Simulation summary

| Crystal | Symmetry | System | Theory | Remark | Result | lab value |
|---|---|---|---|---|---|---|
| Mg2GeO4 | Fd-3m | +2% biaxial strain in the (110) plane | PET-MAD-S 1.6+D3(BJ) (machine-learned potential) | - | mean atomic volume 10.2 A^3/atom | unstrained Mg2GeO4 (Fd-3m): volume = 10.01 Å³/atom (diffraction) |
| O1 Zn1 | - | +1% [0001] uniaxial strain | GGA-PBE | - | mean atomic volume 12.5 A^3/atom | unstrained O1 Zn1 (P63mc): volume = 11.90 Å³/atom (293 K, diffraction) |
| L12 AgAu3 | - | - | EAM (force field) | - | bulk modulus K 156 GPa | - |
| Na1 O2 V1 | C2/m, no. 12 | - | GGA-PBE | - | mean atomic volume 10.4 A^3/atom | - |
| ordered AlP0.5As0.5 | R3m, no. 160 | (0001)-plane biaxial strain: +1% | GGA-PBEsol | without LO-TO splitting | highest phonon wavenumber at q = 0 (without LO–TO splitting) 413 cm⁻¹ | - |
| hcp Co | - | (0001)-plane biaxial strain: +2.4% | GGA-PBEsol | without LO-TO splitting | highest phonon wavenumber at q = 0 (without LO–TO splitting) 267 cm⁻¹ | - |
| alpha-Zr | - | - | r²SCAN | - | Debye temperature from elastic constants 291.1 K | Debye temperature = 290 K (compiled low-temperature limit) |
| Au1 Cl1 Cu1 I1 | Pmm2, no. 25 | - | PBE+U | - | mean atomic volume 27.7 A^3/atom | - |
| ReSeTe | P-3m1 | - | GGA-PBE | - | density of states within about 0.2 eV of the Fermi energy 0.712 states/eV per atom; degree of spin polarisation around EF 42.63 %; max. atomic spin moment ms 0.796 Bohr magnetons | - |
| AuCu2I3 | P3m1 | +2.4% uniaxial strain along [11-20] | r2SCANh | - | calculated band gap 1.64 eV | - |
| N2 O1 Si1 Ti1 | P21, no. 4 | - | r²SCAN | - | ΔHf -1.89 eV atom⁻¹ | - |
| ordered Sn0.625Si0.375 | P-43m, no. 215 | - | GFN1-xTB (tight binding) | without LO-TO splitting | highest phonon wavenumber at q = 0 (without LO–TO splitting) 353 cm⁻¹ | - |
| C1 Si5 Sn2 | Cmm2, no. 35 | - | r²SCAN | - | distance from Sn to its farthest first-shell neighbor 2.544 Å | - |
| cubic perovskite BaTiO3 | - | (001)-plane biaxial strain: -3% | GGA-PBEsol | without LO-TO splitting | highest phonon wavenumber at q = 0 (without LO–TO splitting) 517 cm⁻¹ | unstrained BaTiO3 (P4mm): highest zone-centre phonon = 515 cm⁻¹ (single crystal, Raman) |
| WNb2SnS8 | C2/m | on the lattice of WTi2SnS8 | GGA-PBE | - | avg. NN distance rNN 2.460 Å; ⟨dNN⟩ (Nb site, 6-fold coordination) 2.480 Å | - |
| Ag1 Cu2 Ga1 | P4/mmm, no. 123 | - | MACE-MPA-0 (machine-learned potential) | doubtful: it relaxed to a cell whose proportions differ from the given one's by over 8% | C44 55.59 GPa; νH 0.415 | - |
| Ni1 Ti2 | Fm-3m, no. 225 | - | vdW-DF2 | - | calculated band gap 0.00 eV | - |
| Co1 Fe2 Ni1 | R-3m, no. 166 | - | GGA-PBEsol | - | lattice parameter a 2.481 Å; unit-cell edge length c 24.27 Å; mass per unit volume 8.831 g/cm³; avg. NN distance rNN 2.477 Å | - |
| ordered CdSe0.75S0.25 | Pm-3m, no. 221 | (001)-plane biaxial strain: +1% | GGA-PBEsol | - | mass per unit volume 6.830 g/cm³; avg. NN distance rNN 2.764 Å; shortest bond length from Cd to its first coordination sphere 2.764 Å; distance from Cd to its farthest first-shell neighbor 2.811 Å; strain along the (001) plane normal -0.714 % | - |
| Ba2 O6 Ru1 Ta1 | P4/mmm, no. 123 | - | revTPSS | - | density of states within about 0.2 eV of the Fermi energy 0.239 states/eV per atom; degree of spin polarisation around EF -57.07 %; max. atomic spin moment ms 0.812 Bohr magnetons | - |
| Bi2RuAlO6 | P4/mmm | at 8 GPa | vdW-DF-C09 | - | magnetization M 0.05 μ_B/atom | - |
| Lu4 O12 Ti3 | R-3, no. 148 | (0001) biaxial strain, ε∥ = -3%, ε⊥ = 0 | GGA-PBEsol | - | me* 1.53 m_e | - |
| Ge1 Mg2 O6 Zr1 | Pmm2, no. 25 | - | PBE+D3(BJ) | - | mean atomic volume 12.9 A^3/atom | - |
| ordered InTe0.5Se0.5 | P4/mmm, no. 123 | - | LDA | doubtful | density of states within about 0.2 eV of the Fermi energy 0.557 states/eV per atom; Fermi velocity averaged over the Fermi surface 6.128 10⁵ m/s | - |